| crystal | symmetry | system | method | remark | result | experiment |
|---|---|---|---|---|---|---|
| rutile GeO2 | P4_2/mnm, #136 | Br_O, Δμi = 0 for all elements, relative to the elemental phases | hybrid DFT (HSE06) | not checked against measurements | formation energy ΔEf with the Fermi level at the center of the bandgap 6.41 eV; thermodynamically stable charge state at EF = E_VBM + Eg/2 1 e; formation energy at the VBM for charge state +1 4.51 eV | - |
| ZnO | - | As_O, zero charge, 1 unpaired e⁻, directional avg. | HSE06 (partly with r2SCAN force constants) + T-matrix and Boltzmann transport | the same calculation in r2SCAN missed its lab check; leaves out scattering by the defect's spin or reorientation | phonon thermal conductivity at 300 K and a defect density of 1 × 10¹⁷ cm⁻³ 54.0 W/(m K); κL at 300 K with 1 × 10¹⁸ defects/cm³ 52.5 W/(m K); phonon thermal conductivity at 300 K and a defect density of 1 × 10¹⁹ cm⁻³ 43.9 W/(m K); 300 K lattice thermal conductivity at a defect density of 1E20 cm-3 24.9 W/(m K); kL (300 K, defect conc. 1e21 cm⁻³) 8.83 W/(m K) | - |
| Cl-loss channel forming Mg(OH)⁻ in DEA to gaseous MgCl(OH) | - | - | CCSD(T)//ωB97X-D3(BJ) | not checked against measurements | Eth (thermochemical, 0 K) 3.64 eV | - |
| w-AlN:Dy with Dy at 25% of cation sites | - | zero external stress, random alloy modelled by one Al36Dy12N48 SQS, no domain walls | DFT (LDA) | the same calculation in r2SCAN+rVV10 missed its lab check | piezoelectric charge coefficient (d33) 13.5 pm/V; piezoelectric charge coefficient (d31) -5.8 pm/V; piezoelectric charge coefficient (d15) -5.2 pm/V; d33,f (clamped film, along c) 7.86 pm/V | - |
| La3ZrSb5 | P6_3/mcm, #193 | at the r2SCAN equilibrium geometry | r2SCAN + SOC | without dispersion, so weakly bound layers or chains may lie too far apart | (ρ₀λ)_a, constant mean free path 85.4 ×10⁻¹⁶ Ω m²; resistivity–mean free path product for transport along c, constant-λ approximation 20.2 ×10⁻¹⁶ Ω m²; ratio λ/⟨σ⟩ of mean free path to direction-averaged conductivity (constant λ) 41.2 ×10⁻¹⁶ Ω m² | - |
| B + Cs system (two neutral atoms in free space) | - | energies in the center-of-mass system, classical scattering by the repulsive branch of the lowest state identified | scalar-relativistic CCSD(T) | not checked against measurements | diffusion cross section at 100 eV 3.13 Å²; diffusion cross section at 300 eV 1.66 Å² | - |
| gas-phase dissociative ionization e⁻ + tBuCl → CH3CCl(CH2)CH3 + H⁺ + 2 e⁻ | - | parent molecule: tert-butyl chloride | ωB97M-V//ωB97X-D3(BJ) | - | Eth (thermochemical, 0 K) 17.76 eV | - |
| rutile cell of 8 TiO2 formula units in which 2 La and 1 W occupy Ti sites | - | lowest-energy arrangement identified, zero stress, space group P1, ideal rutile cell setting with a ≤ b | DFT (LDA) | the same calculation in r2SCAN+rVV10 missed its lab check; the rutile cell is partly reconstructed; undoped rutile TiO2 comes out much too soft | frequency of the a-polarised soft phonon 161 cm⁻¹; frequency of the soft mode polarized along b 161 cm⁻¹; soft TO mode frequency for E ∥ c 400 cm⁻¹; fractional soft-mode contribution to ε_ion along a 0.12; ratio of the soft-mode dielectric strength to the ionic permittivity along b 0.17; relative contribution of the soft mode to the lattice dielectric constant along c 0.09 | - |
| ZnInGaO4 | R3m, #160 | Li_Zn, ordered structure, -1 charge state | hybrid DFT (HSE06) | - | dNN(Li–O) 1.99 Å; k_stretch(Li–O) for the nearest O 0.9 eV/Å²; interatomic distance r between Li and its 2nd–4th closest O atoms 2.02 Å; k_stretch(Li–O) for the 2nd–4th closest O atoms to Li 0.7 eV/Å²; Li–O distance (5th nearest O atom) 2.57 Å; Li–O stretching force constant for the 5th nearest O atom -0.9 eV/Å² | - |
| bare Ru(0001) | - | ordered monolayer of the phosphonic acid C8H19O3P (R-PO(OH)2 → RPO3H* + ½ H2, R = octyl), 3.97 molecules per nm², 1 per cell | optB88-vdW on rev-vdW-DF2 geometries | not checked against measurements; noisy by about 0.05 eV | work function of the bare surface 5.32 eV | - |
| InP | - | Y_In, dopant-favourable growth limit, (Δμ_Y, Δμ_In) = (-3.73, -0.66) eV with respect to the elements | r2SCAN+rVV10 with HSE06 band edges | not checked against measurements | formation energy at the VBM for charge state 0 1.72 eV; formation energy ΔEf with the Fermi level at the center of the bandgap 1.72 eV | - |
| monoclinic HfO2 | - | C_O, 3-coordinate O site, mean O–Hf bond length 2.08 Å, spin-only moments 1 μB (charge +1) and 0 μB (charge 0), charge 0 in a higher-lying local minimum | DD-r2SCAN | it has rearranged away from the named sites; one charge is never the lowest (negative U); such values missed their lab check | photon energy of vertical emission on electron capture at charge +1, if radiative 1.23 eV; optical ionization energy (vertical) for electron detrapping from charge 0 4.14 eV | - |
| bare TiN(100) | - | reaction Zr(NMe2)4 → C8H23N4Zr* + H* (by C-H scission, on the surface's metal atoms; Zr(NMe2)4 = tetrakis(dimethylamido)zirconium) at a full inhibitor layer of acetic acid (bound by AcOH → C2H3O2* + ½ H2; 5.6 per nm²), 1.78 nm² cell, gas at 10 Pa | transition-state theory on r2SCAN+rVV10 | not checked against measurements; from a constrained structure, not a true saddle; its electronic state is in doubt; with estimated vibrations | log10 of the pre-exponential factor for the reaction from the adsorbed state in s⁻¹ at 250 °C 7.4; decadic logarithm of the rate coefficient in s⁻¹ for reaction out of the adsorbed state at 250 °C -20.5 | - |
| 4H-SiC | P6_3mc, #186 | N_i, 4H polytype, neutral, 1 unpaired electron, 1e20 defects/cm³ | HSE06 (partly with r2SCAN force constants) + T-matrix and Boltzmann transport | the same calculation in r2SCAN missed its lab check; leaves out scattering by the defect's spin or reorientation; from a small supercell, whose images affect the defect strongly | average rate of phonon scattering by defects at 2 THz from bond-stiffness changes alone 0.20 ns⁻¹; average rate of phonon scattering by defects at 3 THz from bond-stiffness changes alone 1.3 ns⁻¹; average rate of phonon scattering by defects at 4 THz from bond-stiffness changes alone 5.8 ns⁻¹; average rate of phonon scattering by defects at 6 THz from bond-stiffness changes alone 86 ns⁻¹; average rate of phonon scattering by defects at 8 THz from bond-stiffness changes alone 100 ns⁻¹; average rate of phonon scattering by defects at 12 THz from bond-stiffness changes alone 66 ns⁻¹ | - |
| SiMe3F adsorbed on bare C54-TiSi2(001) | - | coverage 0.64 per nm², intact | r2SCAN+rVV10 | the thin slab distorts; the surface is metastable, as it has a lower form; at best metastable, as a reacted form is lower in r2SCAN+rVV10 | shortest F_ads–Ti_surf bond distance 2.14 Å; maximum change in Si–F bond length upon adsorption 0.052 Å | - |
| AB-type thermal ALD of Mo on the Mo(110) surface with A = MoF5 and B = AlH3(N(CH3)3) | - | doses: 10 Pa for 2 s then 100 Pa for 10 s, with 5 s purges | a mean-field microkinetic model on r2SCAN+rVV10//rev-vdW-DF2 (worse than guessing on published processes) | this model missed its lab check; some by-products' volatility is assumed; saturation is unsure, as dense layers rebuild the surface; no growth of Mo, with solid AlN favoured; that may be false, as this functional puts deposition too far uphill; the co-reactant alone keeps depositing its own metal; a gap in growth may be false, as a full layer can jam in the model | net areal density of Mo atoms added per cycle at 300 °C 0.00 atoms/nm² | - |
| LaCu2Si2 | I4/mmm, #139 | at the r2SCAN equilibrium geometry | LAK | - | (ρ₀λ)_a, constant mean free path 16.5 ×10⁻¹⁶ Ω m²; resistivity–mean free path product for transport along c, constant-λ approximation 13.9 ×10⁻¹⁶ Ω m²; ratio λ/⟨σ⟩ of mean free path to direction-averaged conductivity (constant λ) 15.5 ×10⁻¹⁶ Ω m² | - |
| gaseous MoMeCl4 | - | name: tetrachloro(methyl)molybdenum | CCSD(T)//ωB97X-D3(BJ) | not checked against measurements | vertical IE 8.78 eV; adiabatic ionization energy (AIE) including structural rearrangement of the cation 8.19 eV; EA_v 3.24 eV; adiabatic electron affinity EA_ad 3.72 eV; anion VDE 3.88 eV | - |
| gas-phase dissociative electron attachment e⁻ + tBuCHO → tBu⁻ + HCO | - | parent molecule: 2,2-dimethylpropanal | CCSD(T)//ωB97X-D3(BJ) | not checked against measurements | Eth (thermochemical, 0 K) 3.47 eV | - |
| gas-phase electron-impact dissociative ionization e + Ge(OH)4 → Ge(OH)3⁺ + OH + 2e | - | - | ωB97M-V//ωB97X-D3(BJ) | not checked against measurements | Eth (thermochemical, 0 K) 12.11 eV | - |
| Rh(CH2CHCH2)(CO)2* → Rh(CH2CCH2)(CO)2* + H* step on the Si-terminated RhSi(011) slab (MnP prototype, axes b < a < c) | - | - | optB88-vdW//rev-vdW-DF2 | this method puts whole depositions too far uphill | ΔE_rxn (species adsorbed separately) -0.09 eV | - |
| interstitial H in non-crystalline In-Zn oxide of metal ratio In:Zn = 1:1 | - | realization no. 4 of the 162-atom cell | HSE06 (relaxed in HSE06) + transition-state theory with r2SCAN prefactors | a learned potential made the glass; the activation energy is too high, to judge by measurements; corrected for the glass's own relaxation | log10 of the defect diffusion coefficient in cm²/s for charge state +1 at 100 °C -20.9; log10 of the defect diffusion coefficient in cm²/s for charge state +1 at 200 °C -16.9; log10 of the defect diffusion coefficient in cm²/s for charge state +1 at 300 °C -14.3; log10 of the defect diffusion coefficient in cm²/s for charge state +1 at 400 °C -12.4 | - |
| Ti2N | P4_2/mnm, #136 | - | PBEsol on r2SCAN geometries | - | formation enthalpy -1.5 eV per atom | formation enthalpy = -397.4 kJ/mol (handbook value quoted as experimental) |
| an extra Li atom in organosilicate glass (SiCOH) with one methyl group to each Si | - | charge +1, mean over cells | DFT (r2SCAN) | the glass is a bond-switching model | Bader charge of Li at the transition state of migration 0.92 e; net spin moment at the migration saddle point 0 μB; NN distance of Li (migration transition state, TS) 1.91 Å; elastic strain energy of the glass network at the migration transition state 0.68 eV | - |
| gas-phase reaction SnCl4(AsH3) → SnCl4 + AsH3 | - | - | PBE0-D3(BJ) | a ligand is only loosely held | r(Sn-As), leaving ligand, reactant geometry 3.695 Å; total Wiberg-Mayer bond index to the leaving ligand 0.06; QTAIM charge of the leaving ligand in the reactant 0.03 e; electronic dissociation energy with fragments kept at their geometries in the reactant 17 kJ/mol | - |
| oxygen vacancy in amorphous indium–gallium–zinc oxide (In:Ga:Zn atomic ratio 2:1:1) | - | mean for O sites in In3Zn1 coordination | DFT (r2SCAN) | a learned potential made the glass; not checked against measurements | energy relative to the mean O site, charge state +2 -0.11 eV | - |
| CH3CHC(a) → CH2CHC(a) + H(a) on the Al-terminated (110) face of Al3Ta | - | - | optB88-vdW//rev-vdW-DF2 | the same calculation in rev-vdW-DF2 missed its lab check | reaction barrier measured from the adsorbed reactant 1.30 eV | - |
| Al(C2H5)3 adsorbate on the Al3Sc(111) slab with mixed Al–Sc termination and a pre-existing Cl adlayer of 6.9 atoms/nm² | - | slab area 1.16 × 10⁻¹⁴ cm² per cell | RPBE//rev-vdW-DF2 | the same calculation in rev-vdW-DF2 missed its lab check on clean surfaces; it binds differently on the clean surface | adsorption energy relative to that on the clean surface (positive = destabilized) 0.40 eV | - |
| polar orthorhombic (Pca21) HfO2 with La on 6.25% of the cation sites and compensating vacancies on 1.56% of the O sites | - | stress-free, one quasi-random Hf30La2O63 cell | HSE06 on r2SCAN+rVV10 geometries | not checked against measurements | calculated VBM–CBM gap (counting any defect levels) 5.0 eV | - |
| Sr + In system (two neutral atoms in free space) | - | lowest state found, E(AB) − E(A) − E(B) | scalar-relativistic MP2 | not checked against measurements | interatomic potential energy U(r) at r = 1.5 Å 34.03 eV; interatomic potential energy U(r) at r = 1.6 Å 24.24 eV; interatomic potential energy U(r) at r = 1.8 Å 12.57 eV; interatomic potential energy U(r) at r = 2 Å 6.580 eV; interatomic potential energy U(r) at r = 2.2 Å 3.351 eV; interatomic potential energy U(r) at r = 2.4 Å 1.593 eV | - |
| perovskite-type GdScO3 | - | (001) epitaxial film at a biaxial misfit strain of +2%, P21/m phase, pseudocubic axes chosen so that a ≤ b | r2SCAN+rVV10 | not checked against measurements | lattice parameter a 4.028 Å; lattice parameter b 4.028 Å; c-axis length 3.892 Å; V/Z 63.06 Å³; ⟨B–X–B⟩ angle (B = octahedral cation, X = bridging anion) 141.0 deg; max. cell-angle deviation from 90° 3.0 deg | - |
| beta-Si3N4 | - | Se_N, N site type: 3 × Si at mean 1.73 Å, spin polarization 1 μB at q = 0 and 0 μB at q = -1 | DD-r2SCAN | one charge is never the lowest (negative U); from an extrapolated curve; such barriers missed their lab check, and real ones can be far lower | hole capture barrier Eb (classical, CCD, initial charge state q = -1) 2.49 eV | - |